{"compound": "Ag2Cr2S6Sb", "space_group": "C2/m", "method": "r²SCAN", "largest spin moment on one atom [μB]": 2.755}
{"compound": "SbSc2Te", "space_group": "P4/mmm", "method": "GGA-PBEsol", "formation energy [eV per atom]": -1.11}
{"compound": "MnBiVO5", "space_group": "P-1", "method": "HSE06", "theoretical widest gap near the Fermi level [eV]": 3.424, "theoretical gap between filled and empty levels [eV]": 3.424, "largest spin moment on one atom [μB]": 4.381, "lab value": "band gap = 1.8 eV (powder, diffuse reflectance)"}
{"compound": "monoclinic lanthanum orthotantalate", "system": "lead substituting for tantalum, x_Pb = 12.5%", "method": "rMS-RPBEl", "net spin moment of the cell [μB]": 1, "largest spin moment on one atom [μB]": 0.391}
{"compound": "Cs2Ni3S4", "space_group": "Fmmm", "system": "(110)-oriented surface, 5.0 Å thin film", "method": "HISS", "net magnetic moment [μB per atom]": 0.22}
{"compound": "Cd6GdLa", "space_group": "P-6m2", "method": "HISS", "density of states within about 0.4 eV of the Fermi level [states/eV per atom]": 0.462, "spin polarisation near the Fermi level [%]": -3.82, "largest spin moment on one atom [μB]": 7.266}
{"compound": "AuScY2", "space_group": "Imm2", "system": "(100)-oriented surface, 5.4 Å thin film", "method": "r²SCAN", "density of states within about 0.2 eV of the Fermi level [states/eV per atom]": 1.190}
{"compound": "Zr3Fe", "space_group": "Cmcm", "method": "SevenNet-0 (machine-learned potential)", "formation energy [eV per atom]": -0.11}
{"compound": "CsCl-type cobalt monoaluminide", "system": "ruthenium substituting for cobalt, 1 in every 16 substituted", "method": "MS-PBEl", "remark": "doubtful: it includes the strain energy of another functional's geometry", "substitution energy [eV]": -0.37}
{"compound": "ordered ZrSe0.25S0.75", "space_group": "C2", "method": "SevenNet-0+D3(BJ) (machine-learned potential)", "formation energy [eV per atom]": -1.53}
{"compound": "α-trigermanium tetranitride", "system": "sodium substituting for germanium (site 2 of 2), 1 in every 12 substituted", "method": "LDA", "remark": "doubtful: it includes the strain energy of another functional's geometry", "substitution energy [eV]": 6.97}
{"compound": "FN2Sr2", "space_group": "C2/c", "system": "(010)-oriented surface, 8.4 Å thin film", "method": "GGA-PBEsol", "surface energy [J/m²]": 0.82}
{"compound": "Ga2IrZr", "space_group": "Cmcm", "system": "neutral boron at an interstitial site, 32-atom simulation cell, with respect to the elemental phases", "method": "r2SCAN+SOC", "remark": "doubtful", "formation energy [eV]": 1.57}
{"compound": "BaH4O4P2", "space_group": "Ccce", "method": "r2SCAN+D3(BJ)", "remark": "doubtful", "lattice constant b [Å]": 15.02, "lab value": "a = 6.239, b = 15.584, c = 6.173 Å (296 K, diffraction, on the paper's own axes)"}
{"compound": "Ga13N2", "space_group": "R-3m", "method": "r²SCAN", "density of states within about 0.4 eV of the Fermi level [states/eV per atom]": 0.175, "shear modulus (Hill average) [GPa]": 38.12, "Young's modulus (Hill average) [GPa]": 97.88, "elastic constant C11 [GPa]": 125.0, "elastic constant C12 [GPa]": 45.99, "elastic constant C13 [GPa]": 45.48}
{"compound": "FGaS", "system": "germanium substituting for gallium in a sheet, 1 in every 12 substituted", "method": "GGA-PBEsol", "ionization potential [eV]": 6.28}
{"compound": "CSnTi3", "space_group": "C2/m", "system": "tungsten substituting for titanium (site 2 of 2), 1 in every 18 substituted", "method": "GGA-PBEsol", "substitution energy [eV]": 1.65}
{"compound": "Nb2Co3Ir3", "space_group": "Fmmm", "method": "HSE06", "formation energy [eV per atom]": -0.22}
{"compound": "Hf2PdNi9", "space_group": "P4/mmm", "system": "neutral Pd vacancy, 48-atom cell", "method": "GGA-PBEsol", "density of states within about 0.4 eV of the Fermi level [states/eV per atom]": 1.016, "spin polarisation near the Fermi level [%]": -23.12, "largest spin moment on one atom [μB]": 0.488}
{"compound": "HfSeTe", "space_group": "Pm", "method": "rVV10", "formation energy [eV per atom]": -1.01}
{"compound": "AsMnS4", "system": "free-standing 2D crystal", "method": "GGA-PBEsol", "density of states within about 0.4 eV of the Fermi level [states/eV per atom]": 0.284, "spin polarisation near the Fermi level [%]": -49.73, "largest spin moment on one atom [μB]": 2.217}
{"compound": "AuCu2InSn4", "space_group": "P-3m1", "system": "platinum substituting for copper, 1 in every 8 substituted", "method": "MS-B86bl", "density of states within about 0.4 eV of the Fermi level [states/eV per atom]": 0.416}
{"compound": "PbCdI4", "space_group": "C2/m", "method": "SCAN+rVV10", "mean electron effective mass [electron masses]": 0.41}
{"compound": "Zn3Mo2O9", "space_group": "P21/m", "system": "H substituting for O (site 7 of 7), 1 in 18", "method": "N12", "net spin moment of the cell [μB]": 1.001, "largest spin moment on one atom [μB]": 0.699}
{"compound": "Ca2P3Zn2", "space_group": "P-1", "method": "HSE06", "theoretical widest gap near the Fermi level [eV]": 1.009, "theoretical gap between filled and empty levels [eV]": 1.009}
{"compound": "Al5Cu4Rh", "space_group": "P4/m", "system": "(110)-oriented surface, 9.3 Å thin film", "method": "vdW-DF-C09", "theoretical band gap [eV]": 0.00}
{"compound": "Ir3PtSi4Zr2", "space_group": "P-4m2", "system": "neutral vacancy on the iridium sublattice (5-fold site), 40-atom simulation cell, with respect to the elemental phases", "method": "HSE06", "remark": "doubtful: it includes the strain energy of another functional's geometry", "formation energy [eV]": 3.03}
{"compound": "ordered Hf0.5Ti0.5F3", "space_group": "Fm-3m", "system": "sulfur substituting for fluorine, 1 in every 24 substituted", "method": "HSE06", "net spin moment of the cell [μB]": 7, "largest spin moment on one atom [μB]": 1.688}
{"compound": "SeTaTe3Zr", "space_group": "P3m1", "system": "neutral tellurium on the tantalum site, calculated in a cell of 24 atoms", "method": "LDA", "density of states within about 0.4 eV of the Fermi level [states/eV per atom]": 0.468}
{"compound": "HfN4NbTi2", "space_group": "P4mm", "system": "arsenic substituting for nitrogen (next to 1 Hf, 4 Nb and 1 Ti), 1 in every 16 substituted", "method": "PET-OMAD-S (machine-learned potential)", "substitution energy [eV]": 4.44}
{"compound": "AcBiCd2O6", "space_group": "R3", "system": "chlorine substituting for oxygen (site 1 of 2), 1 in every 18 substituted", "method": "r²SCAN", "lattice constant a [Å]": 5.884, "lattice constant c [Å]": 15.73, "mean distance from the doped site to its 4 nearest neighbours [Å]": 2.810, "change in volume per atom [%]": 4.481}
{"compound": "Ba6PdAg5", "space_group": "Cmmm", "system": "(010) surface, 16.7 Å film", "method": "HISS", "remark": "doubtful: it includes the strain energy of another functional's geometry", "surface energy [J/m²]": 0.40}